Simulation summary

## tetragonal Ni2B in #140, uniaxially strained by -0.5% along [001]
PBEsol results
volume: 8.5 Å³ per atom
experiment: unstrained Ni2B (I4/mcm): volume = 8.82 Å³/atom (diffraction)